| formula | space group | case | observed | theory | remark | result |
|---|---|---|---|---|---|---|
| TaSe$_{2}$ | - | sheet | - | GGA-PBEsol | - | average distance from each atom to its closest neighbor 2.585 angstrom; thickness excluding van der Waals radii 3.313 angstrom; lattice constant a 3.437 angstrom; mean bond length between the Ta site and its 6 nearest neighbours 2.585 angstrom |
| delta-WN | P-6m2 | -0.5% uniaxial strain along [1-100] | unstrained WN (P-6m2): volume 10.23 Å³/atom (diffraction) | PET-OMat-S (machine-learned potential) | - | atomic volume 10 A^3/atom |
| Nb4C2PS | P-6m2 | -1.2% biaxial strain in the (0001) plane | - | PW91 | - | mean density of states in a window of roughly ±0.2 eV centred on E$_{F}$ 0.429 states/eV per atom |
| NaLaPb$_{2}$O$_{6}$ | Amm2 | - | - | GGA-PBEsol | doubtful | mean density of states in a window of roughly ±0.2 eV centred on E$_{F}$ 0.044 states/eV per atom |
| Cd3SSe2 | Cm | -0.5% uniaxial strain along [001] | - | GGA-PBEsol | - | calculated lowest direct bandgap 0.634 eV |
| LiI | Fm$\bar{3}$m | -3% biaxial strain in (001), no Poisson relaxation | unstrained LiI (Fm-3m): electronic permittivity 3.8, refractive index 1.955 (at 589 nm, 298 K) | GGA-PBEsol | - | lowest optical-branch frequency at the BZ center (negative for an imaginary mode) 148.5 cm-1; mean electronic dielectric constant ε$_{∞}$ 4.534; static refractive index n(0) averaged over directions 2.129; n$_{e}$ − n$_{o}$ 0.009 |
| rock-salt YS | - | - | volume 20.65 Å³/atom (diffraction) | GGA-PBE | - | atomic volume 21 A^3/atom |
| ordered In$_{0.75}$Al$_{0.25}$P$_{0.875}$As$_{0.125}$ | P3m1 | - | - | DFT-LDA | - | electron effective mass 0.08 m0 |
| Pb$_{3}$Cd$_{3}$STe$_{5}$ | Pmmm | - | - | GGA-PBE | - | atomic volume 31 A^3/atom |
| Fe4STe3 | Pmm2 | - | - | PBE+D3(BJ) | - | lattice constant a 3.556 angstrom; b-axis length 7.120 angstrom; c-axis lattice parameter 6.066 angstrom; ρ$_{calc}$ 6.901 g cm⁻³; average distance from each atom to its closest neighbor 2.397 angstrom; shortest interatomic distance involving Fe 2.237 angstrom |
| TaMo5N6 | C2/m | +1.2% uniaxial strain along [010] | - | GGA-PBE | - | mean density of states in a window of roughly ±0.4 eV centred on E$_{F}$ 0.431 states/eV per atom |
| gamma′-Fe$_{4}$C | - | AFM, alternating (111) planes | - | GGA-PBE | - | ρ$_{calc}$ 7.332 g cm⁻³; average distance from each atom to its closest neighbor 2.032 angstrom |